Calculated properties

Within r2SCAN+D3(BJ), a 2D sheet of triclinic Bi3Sb3S4Te5 (space group P1) (thickness 1 layer) is found to have an orientationally averaged effective hole mass (harmonic average) of 0.351 m_0.

Within PBEsol, neutral V_{O} (site 2 of 2) in tetragonal MgMnSe2O8 (space group I-4m2) (36 atoms/cell) is found to have a net magnetic moment of the simulation cell (spin only) of 15 μ_B and a largest local magnetic moment (spin contribution) of 4.450 μ_B.

Within PBEsol, trigonal Sm2O2S (space group P-3m1) is found to have an electronic DOS in a window of about ±0.4 eV centered on the Fermi energy of 2.766 states/eV per atom, a spin polarization P close to the Fermi level of 100 % and a largest local magnetic moment (spin contribution) of 5.046 μ_B.

Within r2SCAN, the (010) face of monoclinic barium palladium oxide (BaPdO3) (space group C2/m) (5.6-Å-thick slab) is found to have a surface energy γ of 0.8 J/m2.

rhombohedral Lu2C3N6 (space group R32) was studied in r2SCAN, where its C44 equals 28.03 GPa, its νH equals 0.361, its longitudinal wave velocity of the polycrystalline aggregate equals 5.184 km/s, its vt (polycrystal) equals 2.414 km/s and its Debye temperature from elastic wave velocities equals 326.4 K.

Within HSE06, the (010) surface of Pd3Te2 (space group Ibam) (16.4 Å film) is found to have an electronic DOS in a window of about ±0.2 eV centered on the Fermi energy of 0.477 states/eV per atom.

Within LDA, In_{Ge} (site 3 of 3) in tetragonal ordered Ge0.625Si0.375 (space group P-4m2) (on 1 of 20 sublattice sites) (remark: doubtful: it includes the strain energy of another functional's geometry) is found to have a substitution energy E_sub of 0.7 eV.

the orthorhombic Al2NP (110) surface (space group Pmc2_1) (15.1-Å-thick slab) was studied in HLE17, where its calculated band gap equals 2.0 eV.

Within MS-B86bl, the (11-20) face of rhombohedral strontium nickel germanide (SrNi2Ge) (space group R-3m) (8.2-Å-thick slab) (remark: doubtful: it includes the strain energy of another functional's geometry) is found to have a surface energy γ of 1.2 J/m2.

Within r2SCAN+rVV10, F_{O} (site 3 of 4) in tetragonal Li2B4O7 (space group I4_1cd) (on 1 of 28 sublattice sites) is found to have a net magnetic moment of the simulation cell (spin only) of 1 μ_B and a largest local magnetic moment (spin contribution) of 0.146 μ_B.

Within LDA, the (010) surface of Ru3Ga2Al (space group Cmmm) (12.7 Å film) (remark: doubtful: it includes the strain energy of another functional's geometry) is found to have a surface energy γ of 2.2 J/m2.

Within r2SCAN, orthorhombic Rh3Ni5 intermetallic (space group Cmmm) (remark: doubtful) is found to have a V/N of 12 A^3/atom.

The (100) face of monoclinic barium gold bismuth selenide (BaAuBiSe3) (space group P2_1/m) (8.4-Å-thick slab) was studied in r2SCAN, where its WF equals 4.5 eV.

monoclinic Ge2Si2C (space group Cm) was studied in AM05, where its electronic DOS in a window of about ±0.4 eV centered on the Fermi energy equals 0.062 states/eV per atom.

Within LDA, Al_{Pb} in cubic TiPdPb intermetallic (space group F-43m) (on 1 of 8 sublattice sites) (remark: doubtful) is found to have a net magnetic moment of the simulation cell (spin only) of 0.000 μ_B and a largest local magnetic moment (spin contribution) of 0.000 μ_B.

Within r2SCAN+SOC, triclinic Nb10LiGa7 intermetallic (space group P1) (middle pair) is found to have an electronic DOS in a window of about ±0.4 eV centered on the Fermi energy of 0.537 states/eV per atom.

hexagonal niobium iron boride (NbFeB4) (space group P6/mmm) was studied in AM05, where its electronic DOS in a window of about ±0.4 eV centered on the Fermi energy equals 0.375 states/eV per atom.

Within LAK, the (111) face of cubic rubidium palladium iodide (Rb2PdI6) (space group Fm-3m) (19.1-Å-thick slab) is found to have an electron affinity χ of 5.4 eV.

Neutral V_{H} (site 1 of 3) in orthorhombic CsB3H8 (space group Cmcm) (72 atoms/cell) was studied in LDA, where its net magnetic moment of the simulation cell (spin only) equals 1 μ_B and its largest local magnetic moment (spin contribution) equals 0.255 μ_B.

WRu3Si2 (space group P4/mmm) was studied in LDA, where its electronic DOS in a window of about ±0.2 eV centered on the Fermi energy equals 0.385 states/eV per atom.

Within r2SCAN, monoclinic hafnium tantalum tungsten carbide (HfTa2WC4) (space group Cm) is found to have a Debye temperature from elastic wave velocities of 572.1 K.

hexagonal chromium rhodium arsenide (CrRhAs) (space group P-62m) was studied in PBEsol (remark: not the ground state), where its electronic DOS in a window of about ±0.2 eV centered on the Fermi energy equals 0.971 states/eV per atom, its spin polarization P close to the Fermi level equals 27.52 % and its largest local magnetic moment (spin contribution) equals 3.120 μ_B. In the lab, it shows an ordered moment of 2.21 μB (for Cr, 3.5 K, neutron powder diffraction).

Co2PtNi3Al6 (space group P2/m) was studied in r2SCAN+rVV10, where its electronic DOS in a window of about ±0.4 eV centered on the Fermi energy equals 0.330 states/eV per atom, its spin polarization P close to the Fermi level equals 5.26 % and its largest local magnetic moment (spin contribution) equals 1.034 μ_B.

A neutral Ir vacancy (next to 11 Ir and 1 Pt) in Ir8Pt (space group I4/mmm) (27-atom cell) was studied in HSE06, where its electronic DOS in a window of about ±0.4 eV centered on the Fermi energy equals 0.741 states/eV per atom.